| formula | symmetry | case | method | remark | highest-frequency Γ mode without LO–TO splitting [1/cm] | experimental value |
|---|---|---|---|---|---|---|
| NaNO2 | Imm2 | +1.6% uniaxial strain along [010], other dimensions held | PBEsol | without LO-TO splitting | 1334 | unstrained NaNO2 (Imm2): highest zone-centre phonon = 1327 cm⁻¹ (powder, Raman) |
| Ge3Si5 | Pmm2 | +3% biaxial strain in the (001) plane | PBEsol | without LO-TO splitting | 459 | - |
| orthorhombic FeCoS2 | Imm2 | - | MACE-MPA-0 (machine-learned potential) | without LO-TO splitting | 294 | - |
| ScInGa2N4 | Pm | +4.5% uniaxial strain along [100], other dimensions held | PBE | without LO-TO splitting | 604 | - |
| orthorhombic ordered W0.5Mo0.5Se2 | Pmmn | - | PBE+D3(BJ) | without LO-TO splitting | 339 | - |
| tetragonal Fe2RhPd | P4/mmm | - | MACE-MPA-0 (machine-learned potential) | not the ground state; without LO-TO splitting | 223 | - |
| hexagonal CdSe | - | -2% uniaxial strain along [0001] | rev-vdW-DF2 | without LO-TO splitting | 183 | - |
| orthorhombic Ag2CuIn | Pmm2 | - | PBEsol | without LO-TO splitting | 186 | - |
| tetragonal Mo4N3 | I4/mmm | - | MACE-MPA-0 (machine-learned potential) | without LO-TO splitting | 535 | - |
| cubic perovskite BaZrO3 | - | +2.4% uniaxial strain along [111], other dimensions held | rigid-ion Morse (force field) | without LO-TO splitting | 777 | unstrained BaZrO3 (cubic perovskite, Pm-3m): highest zone-centre phonon = 520 cm⁻¹ (ceramic, IR spectroscopy) |
| orthorhombic VTi3Si4 | Pmmm | - | PET-OMAD-S (machine-learned potential) | without LO-TO splitting | 407 | - |
| rhombohedral Bi2Se3 | R-3m | +0.8% biaxial strain in the (0001) plane | GFN1-xTB (tight binding) | without LO-TO splitting | 206 | Bi2Se3 (R-3m): highest zone-centre phonon = 178 cm⁻¹ (at 4 K, by Raman scattering, on a single crystal) |
| L10 NiZn | P4/mmm | -0.5% uniaxial strain along [110] | optB88-vdW | without LO-TO splitting | 257 | - |
| cubic CsGeBr3 | Pm-3m | - | rev-vdW-DF2 | without LO-TO splitting | 80 | CsGeBr3 (R3m): highest zone-centre phonon = 160 cm⁻¹ (powder, unpolarised Raman) |
| orthorhombic CsCdI2Br | Pmmm | - | PBEsol | without LO-TO splitting | 160 | - |
| 2H-NbS2 | P63/mmc | at 6 GPa | PBE+D3(BJ) | without LO-TO splitting | 422 | NbS2 (3-layer polytype, R3m) at ambient pressure: highest zone-centre phonon = 450 cm⁻¹ (Raman spectroscopy) |
| orthorhombic SnAl2 | Pnnm | - | PET-OMAD-S (machine-learned potential) | doubtful: it relaxed to a cell whose proportions differ from the given one's by over 8%; without LO-TO splitting | 314 | - |
| zinc-blende ZnS | F-43m | - | CHGNet 0.3.0 (machine-learned potential) | without LO-TO splitting | 228 | highest zone-centre phonon = 276.9 cm⁻¹ (inelastic neutron scattering at room temperature) |
| rocksalt PbTe | - | - | rev-vdW-DF2 | without LO-TO splitting | 39 | highest zone-centre phonon = 31.69 cm⁻¹ (300 K, zone-centre TO phonon) |
| trigonal WMoS3Te | P3m1 | +3% biaxial strain in the (0001) plane | PET-MAD-S 1.6+D3(BJ) (machine-learned potential) | without LO-TO splitting | 423 | - |
| CsBaBr3 | Pnma | - | PBEsol | without LO-TO splitting | 147 | - |
| alpha-Mg | - | at 2 GPa | MEAM (force field) | without LO-TO splitting | 271 | Mg (hcp, P63/mmc) at ambient pressure: highest zone-centre phonon = 7.23 THz, or 241 cm⁻¹ (290 K, Γ3+ mode, from force-constant fit to measured phonon data) |
| rhombohedral CdZnSeTe | R3m | - | r2SCAN | without LO-TO splitting | 204 | - |
| Cu2OSe | P3m1 | - | MACE-MPA-0 (machine-learned potential) | without LO-TO splitting | 428 | - |